Calculated properties

- MgCd3O4 (P-43m), +0.75% uniaxial strain along [110]: DFT-PBEsol mean atomic volume 15.0 Å³/atom
- BaSrSe2O8 (P-3m1): r²SCAN+D3(BJ)-ATM (remark: doubtful) hole effective mass (harmonic mean over directions) 3.004 m_e
- VGa3 (I4/mmm): r²SCAN+D3(BJ)-ATM average DOS within approximately ±0.2 eV of the Fermi level 0.190 states/eV per atom, mean carrier speed at the Fermi energy 2.264 10⁵ m/s
- Zn3STe2 (Cmc21): DFT-r2SCAN electron effective mass 0.14 m_e
- AgZn5 (P-62m): HISS bulk modulus K 90 GPa
- CaLaCoGa (F-43m): WC (remark: not the ground state) calculated energy band gap 0.00 eV
- Rh3Zn2In (P4/mmm): DFT-PBEsol elastic modulus C33 275.2 GPa, elastic modulus C44 107.7 GPa, direction-averaged ωp 5.736 eV, ħω_p,ab 5.983 eV, Drude plasma energy ħω_p along the c axis 5.207 eV, product of resistivity and electron mean free path, averaged over directions 10.79 10⁻¹⁶ Ω m²
- zirconium germanate (ZrGeO4) (Cmmm): DFT-PBEsol calculated energy band gap 1.36 eV
- MgNbZn2 (Fm-3m): BEEF-vdW mean atomic volume 16.8 Å³/atom
- Co2C (Pnnm), -1.2% uniaxial strain along [100]: DFT-HSE06 min. optical phonon freq. at Γ (imag. as negative) 143.8 cm-1
- Li3ClIBr (Cc): DFT (LDA) formation energy referenced to the Imm2 phases of Li3ClI2 and Li3ClBr2 2.308 meV atom⁻¹
- Cs2K2Na3LiTe4 (Fmm2): DFT-PBEsol mean atomic volume 35.8 Å³/atom
- Ba2SrCaCd (P4/mmm): optB86b-vdW average DOS within approximately ±0.2 eV of the Fermi level 1.502 states/eV per atom
- ScAgGaSn (Pmmm): PET-OMat-S (machine-learned potential) min. optical phonon freq. at Γ (imag. as negative) 62.77 cm-1
- ordered Hf0.75Ti0.25N (P4/mmm): mBEEF formation energy from the elements -1.81 eV per atom
- strontium peroxide (SrO2) (Pa-3): DFT-PBEsol mean atomic volume 15.7 Å³/atom; vs observed: SrO2 (I4/mmm): volume 13.76 Å³/atom (diffraction)
- face-centered cubic platinum, ε_biax = +0.5% in the (110) plane: DFT-r2SCAN calculated energy band gap 0.00 eV; vs observed: unstrained Pt (Fm-3m): band gap 0 eV (a metal, no gap)
- In2GaAlP3Sb (Cm): DFT (LDA) calculated minimum direct band gap 0.177 eV
- BaCaAu2P2 (C2/m): DFT-PBEsol average DOS within approximately ±0.4 eV of the Fermi level 0.180 states/eV per atom, highest Γ-point phonon frequency of the simulation cell 307.4 cm-1
- NaLiCdO2 (P3m1), +3% biaxial strain in the (11-20) plane: DFT-r2SCAN min. optical phonon freq. at Γ (imag. as negative) 114.1 cm-1, mean clamped-ion dielectric constant 3.906, orientationally averaged refractive index in the long-wavelength limit 1.976
- GaIn4P2As3 (Imm2): DFT-PBEsol Debye characteristic temperature from elastic data 272.2 K
- CsNaSn2Sb2 (P-3m1): WC (remark: doubtful) min. optical phonon freq. at Γ (imag. as negative) 28.93 cm-1
- ZnSn3O4 (Pmm2): DFT (LDA) min. optical phonon freq. at Γ (imag. as negative) 65.82 cm-1
- Pb3Zn2Se2Te3 (Cm): DFT-PBEsol formation energy from the elements -0.33 eV per atom